Simulation summary

SrNd4Si3O13 [P63, no. 173] / HSE (remark: 4f levels left out) / theoretical smallest direct band-gap energy E_g,dir 6.39 eV / bandgap calculated with spin–orbit coupling (SOC) 6.36 eV
TbScO3 [Pnma, no. 62] / HSE (remark: 4f levels left out) / theoretical smallest direct band-gap energy E_g,dir 6.37 eV [measured: TbScO3 (Pnma): band gap 5.61 eV (film, ellipsometry)]
Ca3(BO3)2 [R-3c, no. 167] / r2SCAN0 / theoretical smallest direct band-gap energy E_g,dir 7.95 eV / crystallographic density D_x 3.16 g/cm^3 / energy relative to competing phases -56 meV/atom [measured: density 3.1 g/cm³ (takedaite, measured specific gravity)]
TlGaO2 [Ima2, no. 46] / r2SCANh / theoretical smallest direct band-gap energy E_g,dir 3.48 eV / bandgap calculated with spin–orbit coupling (SOC) 3.14 eV / crystallographic density D_x 8.13 g/cm^3 / energy relative to competing phases -16 meV/atom
NaGe2N3 [Cmc21, no. 36] / HSE / theoretical smallest direct band-gap energy E_g,dir 4.17 eV / bandgap calculated with spin–orbit coupling (SOC) 4.04 eV / crystallographic density D_x 4.79 g/cm^3 / energy relative to competing phases -143 meV/atom
Rb2PbO2 [P-1] / HSE / theoretical smallest direct band-gap energy E_g,dir 2.71 eV
ZnPdF6 [R-3, no. 148] / HSE / theoretical smallest direct band-gap energy E_g,dir 3.87 eV
Ba3Ga2As4 [Pnma, no. 62] / HSEsol / theoretical smallest direct band-gap energy E_g,dir 1.19 eV / bandgap calculated with spin–orbit coupling (SOC) 1.01 eV / crystallographic density D_x 5.52 g/cm^3 / energy relative to competing phases 9 meV/atom
In2Ti2O7 [C2/m, no. 12] / HSE / theoretical smallest direct band-gap energy E_g,dir 4.86 eV
anti-Ruddlesden-Popper Sr4Sb2O [I4/mmm, no. 139] / HSE / theoretical smallest direct band-gap energy E_g,dir 1.69 eV
Ca5Sb2Te2 [C2/m] / HSE / theoretical smallest direct band-gap energy E_g,dir 1.12 eV
Mg2Al2S5 [P-3m1] / HSE / theoretical smallest direct band-gap energy E_g,dir 3.19 eV
Ca2TmSbO6 [P21/c, no. 14] / HSE (remark: 4f levels left out) / theoretical smallest direct band-gap energy E_g,dir 6.11 eV
Sb2SiO5 [Cmc21, no. 36] / HSE / theoretical smallest direct band-gap energy E_g,dir 4.43 eV / bandgap calculated with spin–orbit coupling (SOC) 4.34 eV / crystallographic density D_x 5.25 g/cm^3 / energy relative to competing phases 79 meV/atom
CdNi2O4 [I41/amd, no. 141] / r2SCAN+U / theoretical smallest direct band-gap energy E_g,dir 0.59 eV
HfGeTe4 [Cmc21] / HSE / theoretical smallest direct band-gap energy E_g,dir 0.74 eV
beta-LiGaO2 / HSE / theoretical smallest direct band-gap energy E_g,dir 5.09 eV [measured: band gap 5.6 eV (orthorhombic)]
KSnP [P63mc, no. 186] / HSE / theoretical smallest direct band-gap energy E_g,dir 1.53 eV
La2ZnO4 [Cmce, no. 64] / r2SCANh / theoretical smallest direct band-gap energy E_g,dir 2.91 eV / bandgap calculated with spin–orbit coupling (SOC) 2.91 eV / crystallographic density D_x 6.92 g/cm^3 / energy relative to competing phases 56 meV/atom
SrZr4(AsO4)6 [R-3] / HSE / theoretical smallest direct band-gap energy E_g,dir 6.42 eV / bandgap calculated with spin–orbit coupling (SOC) 6.40 eV
Ba2LuNbO6 [Fm-3m] / HSE / theoretical smallest direct band-gap energy E_g,dir 4.53 eV / bandgap calculated with spin–orbit coupling (SOC) 4.50 eV
CuCd2GaTe4 [I-42m, no. 121] / HSEsol / theoretical smallest direct band-gap energy E_g,dir 1.34 eV / bandgap calculated with spin–orbit coupling (SOC) 1.06 eV / crystallographic density D_x 5.97 g/cm^3 / energy relative to competing phases 21 meV/atom
PbAl4O8 [C2/m, no. 12] / HSE / theoretical smallest direct band-gap energy E_g,dir 4.10 eV / crystallographic density D_x 5.21 g/cm^3 / energy relative to competing phases 63 meV/atom
Sc2Si2O7 [P21/m, no. 11] / HSE / theoretical smallest direct band-gap energy E_g,dir 6.60 eV